When Ag2 O3 Ti1 (P-1, #2) is calculated with Slack's formula on r2SCAN+U's elastic constants, the lattice thermal conductivity estimated with the Slack equation at 300 K is 0.2 W m-1 K-1.
When Al2 Be1 Hf1 N4 (Pc, #7) is calculated with Slack's formula on r2SCAN's elastic constants, the lattice thermal conductivity estimated with the Slack equation at 300 K is 8.4 W m-1 K-1.
When As1 S3 Sc1 (Pnma, #62) is calculated with Slack's formula on r2SCAN+rVV10's elastic constants, the lattice thermal conductivity estimated with the Slack equation at 300 K is 5.2 W m-1 K-1.
We ran Slack's formula on r2SCAN+rVV10's elastic constants on B4 MgS and found that its lattice thermal conductivity estimated with the Slack equation at 300 K is 3.6 W m-1 K-1.
We ran Slack's formula on r2SCAN's elastic constants on MgTe2 (Pnnm) and found that its lattice thermal conductivity estimated with the Slack equation at 300 K is 2.8 W m-1 K-1.
We ran Slack's formula on r2SCAN+U's elastic constants on Mg4NiO5 (P63/mmc) and found that its lattice thermal conductivity estimated with the Slack equation at 300 K is 16.3 W m-1 K-1.
When O2 W1 (Fm-3m, #225) is calculated with Slack's formula on r2SCAN+U's elastic constants, the lattice thermal conductivity estimated with the Slack equation at 300 K is 84.0 W m-1 K-1.
When cristobalite-type BPO4 (I-4, #82) is calculated with Slack's formula on r2SCAN's elastic constants, the lattice thermal conductivity estimated with the Slack equation at 300 K is 48.9 W m-1 K-1.
We ran Slack's formula on r2SCAN's elastic constants on Al1 N1 O1 Zn1 (R3m, #160) and found that its lattice thermal conductivity estimated with the Slack equation at 300 K is 22.7 W m-1 K-1.
When Al1 C1 N1 Si1 (P3m1, #156) is calculated with Slack's formula on r2SCAN's elastic constants, the lattice thermal conductivity estimated with the Slack equation at 300 K is 126.9 W m-1 K-1.
We ran Slack's formula on r2SCAN+rVV10's elastic constants on Be6Al4Si8C11N4 (P3m1) and found that its lattice thermal conductivity estimated with the Slack equation at 300 K is 46.1 W m-1 K-1.
We ran Slack's formula on r2SCAN's elastic constants on InGa3N4 (P-43m) and found that its lattice thermal conductivity estimated with the Slack equation at 300 K is 16.4 W m-1 K-1. In experiments on In0.25Ga0.75N (alloy, P63mc), the thermal conductivity is 2.8 W/(m K) (film, 608 nm, 295 K, time-domain thermoreflectance).
When Bi3 I6 Te2 Tl1 (C2, #5) is calculated with Slack's formula on r2SCAN+rVV10's elastic constants, the lattice thermal conductivity estimated with the Slack equation at 300 K is 0.2 W m-1 K-1.
We ran Slack's formula on r2SCAN's elastic constants on Pd3 Pt5 Se8 (P-4, #81) and found that its lattice thermal conductivity estimated with the Slack equation at 300 K is 1.0 W m-1 K-1.
When Ba1 Ge1 Hg1 Sr1 (F-43m, #216) is calculated with Slack's formula on r2SCAN's elastic constants, the lattice thermal conductivity estimated with the Slack equation at 300 K is 6.2 W m-1 K-1.
We ran Slack's formula on r2SCAN's elastic constants on La1 S1 Se1 (P21/c, #14) and found that its lattice thermal conductivity estimated with the Slack equation at 300 K is 5.7 W m-1 K-1.
We ran Slack's formula on r2SCAN+rVV10's elastic constants on As3 Ga1 Sn1 Zn1 (C2221, #20) and found that its lattice thermal conductivity estimated with the Slack equation at 300 K is 5.5 W m-1 K-1.
We ran Slack's formula on r2SCAN+rVV10's elastic constants on As5 In7 S3 (R3m, #160) and found that its lattice thermal conductivity estimated with the Slack equation at 300 K is 2.0 W m-1 K-1.
We ran Slack's formula on r2SCAN's elastic constants on C2 Li2 Sc1 Y1 (R3m, #160) and found that its lattice thermal conductivity estimated with the Slack equation at 300 K is 13.6 W m-1 K-1.
When 3R-LaCuO2 is calculated with Slack's formula on r2SCAN+U's elastic constants, the lattice thermal conductivity estimated with the Slack equation at 300 K is 2.2 W m-1 K-1.
We ran Slack's formula on r2SCAN+U's elastic constants on F1 O1 V1 (I4/m, #87) and found that its lattice thermal conductivity estimated with the Slack equation at 300 K is 1.8 W m-1 K-1.
When B1 P1 (R3m, #160) is calculated with Slack's formula on r2SCAN+rVV10's elastic constants, the lattice thermal conductivity estimated with the Slack equation at 300 K is 203.6 W m-1 K-1. Experiment gives B1 P1 (F-43m) a thermal conductivity of 490 W/(m K) (295 K, time-domain thermoreflectance).
We ran Slack's formula on r2SCAN+U's elastic constants on Cu2 O5 Pd3 (Cccm, #66) and found that its lattice thermal conductivity estimated with the Slack equation at 300 K is 0.9 W m-1 K-1.
When Au2 Cu1 O4 (I41/a, #88) is calculated with Slack's formula on r2SCAN+U's elastic constants, the lattice thermal conductivity estimated with the Slack equation at 300 K is 0.8 W m-1 K-1.
When Pt1 S1 Si1 (Pca21, #29) is calculated with Slack's formula on r2SCAN's elastic constants, the lattice thermal conductivity estimated with the Slack equation at 300 K is 13.8 W m-1 K-1.
When As1 Bi1 O4 (I41/amd, #141) is calculated with Slack's formula on r2SCAN's elastic constants, the lattice thermal conductivity estimated with the Slack equation at 300 K is 1.4 W m-1 K-1.
We ran Slack's formula on r2SCAN's elastic constants on Ti5Ni4CuGaGe4 (R3m) and found that its lattice thermal conductivity estimated with the Slack equation at 300 K is 13.0 W m-1 K-1.
We ran Slack's formula on r2SCAN+rVV10's elastic constants on Mo2AsTe4 (P-3m1) and found that its lattice thermal conductivity estimated with the Slack equation at 300 K is 3.3 W m-1 K-1.